Computed values

DFT-PBEsol run on magnesium telluride (Cm) finished: average volume per atom = 33.4 Å3/atom; vs lab value: MgTe (P63mc): volume 33.00 Å³/atom (diffraction)
SCAN+rVV10 run on Cs3Au3P2 (R-3m), +0.75% uniaxial deformation along [11-20] finished: average volume per atom = 31.7 Å3/atom
HSEsol run on GaAlB3N5 (R3m), biaxially strained by -0.75% in the (0001) plane finished: average volume per atom = 7.6 Å3/atom
PET-OMat-S (machine-learned potential) run on Ti6HfAl (P-6m2), biaxially strained by -0.5% in the (0001) plane finished: average volume per atom = 17.7 Å3/atom
vdW-DF-C09 run on LaWN2 (P4/mmm) finished: average volume per atom = 14.1 Å3/atom
PBE0 run on KZn2BO3Cl2 (R32), biaxially strained by +1.5% in the (0001) plane finished: average volume per atom = 21.4 Å3/atom
rVV10 run on AsPS3 (Pc) finished: average volume per atom = 23.5 Å3/atom
DFT-r2SCAN run on ordered Sc0.5In0.5N (P3m1), pressurized to 12 GPa finished: average volume per atom = 13.3 Å3/atom
r2SCAN+D3(BJ) run on hafnium disulfide (R-3m) finished: average volume per atom = 22.7 Å3/atom
r2SCAN-L run on ordered Hg0.5Cd0.5S (Cm) finished: average volume per atom = 26.2 Å3/atom
rVV10 run on Ge2As2Te5 (P-3m1), biaxially strained by -2.4% in the (10-10) plane finished: average volume per atom = 28.1 Å3/atom
DFT-PBEsol run on Rh2FeGa (P4/mmm) finished: average volume per atom = 13.2 Å3/atom
DFT-PBEsol run on YAl2ScO6 (P1) finished: average volume per atom = 11.1 Å3/atom
MACE-MPA-0+D3(BJ) (machine-learned potential) run on PbSb2SnO6 (R3) finished: average volume per atom = 18.7 Å3/atom
DFT-HSE06 run on Rb6OTe2 (Fm-3m) finished: average volume per atom = 38.7 Å3/atom
MACE-MPA-0 (machine-learned potential) run on ordered Mg0.5Cd0.25Hg0.25S0.75Se0.25 (Pm) finished: average volume per atom = 25.9 Å3/atom
DFT (LDA) run on Sc3C2 (P-3m1), at 10 GPa finished: average volume per atom = 13.0 Å3/atom
DFT-PBEsol run on trirutile zinc tantalate, -1.5% uniaxial deformation along [001] finished: average volume per atom = 11.4 Å3/atom; vs lab value: unstrained ZnTa2O6 (Pbcn): volume 11.32 Å³/atom (diffraction)
DFT-r2SCAN run on In2AlNAs2 (P3m1) finished: average volume per atom = 21.8 Å3/atom
PET-OMAD-S (machine-learned potential) run on BaSb2O6 (P4/mmm), +1% biaxial strain in the (001) plane finished: average volume per atom = 14.4 Å3/atom; vs lab value: unstrained BaSb2O6 (P-31m): volume 15.59 Å³/atom (294 K, diffraction)
DFT (LDA) run on ordered Sn0.25Ge0.75 (P-4m2), biaxially strained by +0.5% in the (001) plane finished: average volume per atom = 25.7 Å3/atom
DFT-r2SCAN run on LiPS (P2_1/m) finished: average volume per atom = 18.9 Å3/atom
PET-MAD-S 1.6 (machine-learned potential) run on molybdenum mononitride (P6_3/mmc), +0.75% uniaxial deformation along [0001] finished: average volume per atom = 10.0 Å3/atom; vs lab value: unstrained MoN (P63mc): volume 10.01 Å³/atom (diffraction)
SCAN+rVV10 run on Sc3ZnAl2 (P4/mmm), biaxially strained by -1.5% in the (110) plane finished: average volume per atom = 18.3 Å3/atom